First-principles data

PBEsol+SOC gives PtFePdNi in P2/m a magnetization M of 1.06 μB/atom. PBEsol predicts that Cs<sub>2</sub>TeO<sub>2</sub>F<sub>4</sub> in I4/mmm has a lowest optical-branch frequency at the BZ center (negative for an imaginary mode) of 38.76 cm-1. As measured, unstrained SrGaSiH (P3m1) has a volume of 19.00 Å³/atom (diffraction). PBEsol+D3 predicts that SrGaSiH in P3m1 (ε<sub>biax</sub> = +2.4% in the (10-10) plane) has a mean atomic volume of 18.5 Å^3/atom. MS2 gives a 2D form of CoI<sub>2</sub> (lattice parameters set to CdI<sub>2</sub> values) (remark: doubtful) a hole effective mass m<sub>h</sub>* harmonically averaged over directions of 0.984 m_0.